InPO4 (space group P3121), +3% shear strain between [1-100] and [11-20] / HSE06@PBE / calculated energy band gap 5.0 eV; vs measured: unstrained InPO4 (orthorhombic, Cmcm): band gap 4.5 eV
GaInN2 (space group P3m1) / PBEsol / calculated energy band gap 0.2 eV; vs measured: In0.5Ga0.5N (alloy, wurtzite, P63mc): band gap 1.75 eV (film, 295 K, optical absorption)
GaB5N6 (space group P-62m), -1.6% biaxial strain in the (11-20) plane / SCAN / calculated energy band gap 4.3 eV
zinc monoxide (ZnO) (space group F-43m) / PBE+D3(BJ) / calculated energy band gap 0.6 eV; vs measured: band gap 3.27 eV (zinc blende)
orthorhombic perovskite potassium metaniobate / PBE0 / calculated energy band gap 4.0 eV
Zr3HfO8 (space group Cmmm), in the HfSn3O8 lattice / HSE06@PBE / calculated energy band gap 5.7 eV
Ti2MoPtSi4 (space group Pm) / WC / calculated energy band gap 0.0 eV
willemite-II trisilicon tetranitride (space group I-43d) / GFN1-xTB (tight binding) / calculated energy band gap 4.6 eV; vs measured: Si3N4 (amorphous): band gap 5.0 eV (298 K)
Ti3HfO8 (space group Pm), -2% (001) biaxial strain / PBE / calculated energy band gap 3.2 eV
W3GeSi5 (space group Fmm2), -3% strain along [001], no Poisson relaxation / LAK / calculated energy band gap 0.0 eV
Nb3WS7Se (space group P3m1), under 3 GPa / WC / calculated energy band gap 0.0 eV
Al3Ga2InP6 (space group Pm) / TPSS / calculated energy band gap 1.6 eV
PbSnSSe (space group P3m1) / GW (G0W0 from LDA) / calculated energy band gap 0.9 eV
GaInO3 (space group P6_3/mmc) / mBJ / calculated energy band gap 3.5 eV; vs measured: GaInO3 (β-Ga2O3 type, C2/m): band gap 3.3 eV (approximate)
WGeSi2O8 (space group C2/m), +1% strain along [010], no Poisson relaxation / PBE / calculated energy band gap 0.0 eV
GaSc2N3 (space group P-3m1) / LDA / calculated energy band gap 0.7 eV
BaO6BrCl (space group Cc), +2.4% biaxial strain in the (010) plane / PBEsol / calculated energy band gap 4.1 eV
In4Au (space group Ccce), [001]–[010] shear strain: +4.5% / PBEsol / calculated energy band gap 0.0 eV
B2 lithium bromide / PBE0@PBE / calculated energy band gap 4.9 eV; vs measured: LiBr (Fm-3m): optical gap 7.2 eV (lowest absorption peak)
trisilver arsenide (Ag3As) (space group Pmm2), (001) plane strained biaxially by +2%, remaining dimensions unchanged / SCAN / calculated energy band gap 0.0 eV
yttrium orthochromite (YCrO3) (space group R-3c), -0.5% (0001) biaxial strain / LDA / calculated energy band gap 1.2 eV
LiZnN (space group F-43m) / PBE / calculated energy band gap 0.5 eV; vs measured: band gap 1.91 eV (at an unstated temperature)
VTa2C2Si (space group I4mm) / r²SCAN / calculated energy band gap 0.0 eV
RbCsCl2 (space group P4/mmm) / GW (G0W0 from LDA) / calculated energy band gap 7.4 eV
Cd2RbAsSe (space group I-4m2) / PBE0 (remark: doubtful: the step to a band edge, which was taken from another method's bands, may not hold here) / calculated energy band gap 0.0 eV
zirconium(IV) telluride (ZrTe2) (space group Fd-3m) / PBE / calculated energy band gap 0.0 eV
ScInGa2N4 (space group Pm), +3% uniaxial strain along [100] / HSE06 / calculated energy band gap 2.4 eV
Pb2SSe (space group P4/nmm) / revTPSS / calculated energy band gap 0.3 eV; vs measured: PbS0.5Se0.5 (alloy, Fm-3m): band gap 0.33 eV (300 K)
CoMn4Li7O12 (space group C2) / HSE06 (remark: not the ground state) / calculated energy band gap 2.3 eV
GaBi2SbTe6, 2D sheet / r²SCAN / calculated energy band gap 0.5 eV
Ti4LaCa2NaO12 (space group P-42m), (100) plane strained biaxially by +1.6%, remaining dimensions unchanged / HSE06+D3(BJ)-ATM / calculated energy band gap 3.3 eV
cubic caesium tin bromide / LAK / calculated energy band gap 1.0 eV